Band gap, by material and method

KCu3S2 (C2/m). In the lab it is 1.46 eV (powder, UV-vis absorption). Calculations give 1.53 eV with HSE06 with spin-orbit coupling, on the r²SCAN structure, 1.66 eV with mTASK, on the r²SCAN structure, 2.18 eV with PBE0, 1.53 eV with HSE06, 0.47 eV with LDA, 0.77 eV with r2SCAN, 0.46 eV with PBEsol and 0.42 eV with PBE.

URuGa (P-62m). Experiment gives 0 eV (ZrNiAl type, a metal, no gap). Calculations give 0.00 eV with LDA, 0.00 eV with AM05, 0.00 eV with PBEsol, 0.00 eV with BEEF-vdW, 0.00 eV with r2SCAN, 0.00 eV with mBEEF and 0.00 eV with PBEsol+SOC.

rock-salt ScN (Fm-3m). Experiment gives 0.9 eV and 1.2 eV (rock salt, ARPES). Calculations give 0.00 eV with LDA, 0.34 eV with rSCAN, 0.88 eV with DD-r²SCANH, 0.00 eV with RPBE, 0.73 eV with GW (G0W0@PBE), 0.33 eV with r2SCAN, 0.00 eV with PBEsol and 1.57 eV with PBE0.

In2Se3 (R3m). Measurements give 1.25 eV (alpha (3R), rhombohedral layered, 300 K, scanning tunnelling spectroscopy), 1.42 eV (alpha, 3R rhombohedral, single crystal, UV-vis absorption) and 1.4 eV (alpha, layered rhombohedral (3R), photoluminescence). Calculations give 0.97 eV with r²SCAN+rVV10, 1.51 eV with GW (G0W0@r²SCAN), 1.29 eV with HSE06 with spin-orbit coupling, 0.98 eV with r2SCAN, 1.45 eV with HSE06+D3, 1.34 eV with HSE06, 0.36 eV with rev-vdW-DF2 and 1.57 eV with DD-RSH-CAM with spin-orbit coupling.

NaCl-type ThC. Experiment gives 0 eV (a metal, no gap). Calculations give 0.00 eV with PBEsol+SOC, 0.00 eV with PBE, 0.00 eV with HSE06, 0.00 eV with rVV10, 0.00 eV with PBEsol, 0.00 eV with LDA (VWN), 0.00 eV with r2SCAN and 0.00 eV with rev-vdW-DF2.

monoclinic Gd2MoO6. Experiment gives 3.28 eV (powder, absorption edge from reflection spectrum). Calculations give 3.46 eV with HSE06, 2.49 eV with r²SCAN+U, 2.43 eV with r²SCAN+U+rVV10, 3.30 eV with r²SCANh, 2.42 eV with r2SCAN and 2.35 eV with r²SCAN+rVV10.

K6CdTe4 (P63mc). In the lab it is 2.51 eV (powder, optical). Calculations give 2.38 eV with HSE06, 3.04 eV with DD-r²SCANH with spin-orbit coupling, 1.66 eV with PBE, 1.64 eV with PBE+D3(BJ), 2.06 eV with r²SCAN+D3(BJ), 2.31 eV with HSE06@PBE, 1.91 eV with r²SCAN+rVV10 and 2.07 eV with r2SCAN.

ThB6 (Pm-3m). In the lab it is 0 eV (CaB6 type, a metal, no gap). Calculations give 0.00 eV with WC, 0.00 eV with r²SCAN+SOC, 0.00 eV with optB86b-vdW, 0.00 eV with r2SCAN, 0.00 eV with PBE, 0.00 eV with PBEsol and 0.00 eV with r²SCAN+D4.

CaTiO3 (Pnma). Experiment gives 3.5 eV (orthorhombic perovskite) and 3.49 eV (perovskite, commercial sample). Calculations give 2.40 eV with LDA and 2.50 eV with PBE.

Ba2BiInS5 (Cmc21). In the lab it is 1.55 eV (UV-vis-NIR optical absorption). Calculations give 1.37 eV with PBEsol, 2.23 eV with mBJ, 1.46 eV with PBE, 1.39 eV with vdW-DF-cx, 1.69 eV with r²SCAN+rVV10, corrected for spin-orbit coupling, 1.85 eV with r2SCAN, 2.99 eV with PBE0 and 2.30 eV with HSE06.

PbSnS3 (Pnma). Measurements give 1.05 eV (orthorhombic). Calculations give 1.46 eV with HSE06+D3, 1.34 eV with r2SCAN, 1.60 eV with HSE06, 1.07 eV with PBE, 0.68 eV with LDA, 1.74 eV with HISS, 1.73 eV with HSE06@PBE and 0.78 eV with PBEsol.

FeB4 (Pnnm). Measurements give 0 eV (a metal, no gap). Calculations give 0.00 eV with PBEsol, 0.00 eV with v2-sregTM, 0.00 eV with LDA, 0.00 eV with OFR2, 0.00 eV with revTPSS, 0.00 eV with r2SCAN, 0.00 eV with HSE06 and 0.00 eV with PBE.

ZrIrGe (Pnma). Measurements give 0 eV (a metal, no gap). Calculations give 0.00 eV with rev-vdW-DF2, 0.00 eV with PBEsol, 0.00 eV with mBEEF, 0.00 eV with HSE06, 0.00 eV with r2SCAN, 0.00 eV with r²SCAN+rVV10 and 0.00 eV with PBE.

La2Ti2O7 (P21). Experiment gives 3.8 eV (monoclinic perovskite). Calculations give 2.81 eV with LDA, 3.31 eV with r2SCAN, 2.86 eV with PBEsol, 2.93 eV with revPBE+D3, 2.95 eV with PBE, 3.01 eV with BLYP, 4.51 eV with HSE06+D3 and 5.32 eV with PBE0.

orthorhombic CrB. In the lab it is 0 eV (orthorhombic, Bf type, metallic, no gap). Calculations give 0.00 eV with LDA, 0.00 eV with PBEsol+SOC, 0.00 eV with PBEsol, 0.00 eV with MS-B86bl, 0.00 eV with LDA (VWN), 0.00 eV with r2SCAN, 0.00 eV with PBE and 0.00 eV with HSE06.

ε-InSe. Measurements give 1.31 eV (4 K, near-band-edge photoluminescence peak). Calculations give 0.70 eV with r2SCAN, 0.28 eV with PBE, 0.77 eV with GW (G0W0@PBEsol), 1.49 eV with GW (G0W0@HSE06), 1.05 eV with HSE06, 0.83 eV with GW (G0W0@PBE), 0.17 eV with LDA and 1.60 eV with PBE0.